Simulation summary

G0W0 from r2SCAN run on Sn3Zn4PbO12 (R3, No. 146) finished: calculated Eg (G0W0) = 2.72 eV
r²SCAN run on Na2Ge4O9 (C2, No. 5) finished: atomic volume = 11.8 Å³/atom; vs measured: Na2Ge4O9 (P-3c1): volume 11.96 Å³/atom (295 K, diffraction)
r2SCAN+D4 run on Li4TeCl2 (Fddd, No. 70) finished: atomic volume = 20.1 Å³/atom
r²SCAN run on GaZrSi2 (Cmcm, No. 63) finished: calculated VBM–CBM gap = 0.00 eV